Simulation summary

optB88-vdW gives AgRu2Y4(0001) surface (R-3m) (7.7 Å film) (remark: doubtful: it includes the strain energy of another functional's geometry) a surface formation energy of 1.12 J m-2.
hybrid DFT (HSE06) gives CuF11NaZr2 (P-1) a calculated HOMO-LUMO gap of 5.089 eV and a maximum atom-resolved spin moment of 0.858 μB.
hybrid DFT (HSE06) gives a Se_S center (site 2 of 4) in MoS2TaTe2 (P3m1) (1 in 12) a total magnetization of the cell of 4.824 μB and a maximum atom-resolved spin moment of 0.462 μB.
HISS gives Co3Ga4 (C2/m) a calculated energy band gap of 0.00 eV.
DFT (r2SCAN) gives V substituting for Pt in Pt2B (P63/mmc) (1 in 16) a density of states within about 0.4 eV of the Fermi energy of 0.564 states/eV per atom, a total magnetization of the cell of 0.000 μB and a maximum atom-resolved spin moment of 0.000 μB.
DFT-PBEsol gives the (001) surface of SiO2 (P21/c) (12.3 Å film) a calculated direct gap E_g,dir of 5.603 eV. In the lab, bulk SiO2 (P42/mnm) shows an optical gap of 8.75 eV (single crystal, 290 K, optical absorption threshold).
DFT-PBEsol predicts that the (100) surface of K2CdGeO4 (I-4) (14.7 Å film) has a surface formation energy of 0.50 J m-2.
DFT (r2SCAN) predicts that BaBi2O6(010) surface (Fddd) (4.0 Å film) has an EA of 5.10 eV.